Simulation summary

With EAM (force field), we obtain for face-centered cubic Pd ((001)-plane biaxial strain: +0.75%) a volume of 14.8 Å³ per atom. As measured, unstrained Pd (Fm-3m) has a volume of 14.71 Å³/atom (diffraction).

Calculations on Li2ZnCdAs2 (P-4m2) with DFT-LDA yield a volume of 17.8 Å³ per atom.

With GGA-PBEsol, we obtain for RbInSe2 (R-3m) a volume of 28.3 Å³ per atom. In the lab, RbInSe2 (C2/c) shows a volume of 32.77 Å³/atom (diffraction).

With GGA-PBE, we obtain for alpha-Cr a volume of 11.5 Å³ per atom. As measured, it has a volume of 11.99 Å³/atom (diffraction).

Calculations on fluorite-type CoSi2 (at a pressure of 10 GPa) with GGA-PBE yield a volume of 12.2 Å³ per atom. When CoSi2 (Fm-3m) at ambient pressure is measured, the volume is 12.87 Å³/atom (diffraction).

Calculations on KAsS2 (R-3m) with GGA-PBEsol yield a volume of 22.4 Å³ per atom.

Calculations on zincblende CdTe (F-43m) with r2SCAN+rVV10 yield a volume of 34.8 Å³ per atom. In experiments on it, the volume is 34.01 Å³/atom (diffraction).

With r²SCAN, we obtain for Au (I4/mmm) a volume of 17.5 Å³ per atom. In experiments on Au (Fm-3m), the volume is 16.96 Å³/atom (diffraction).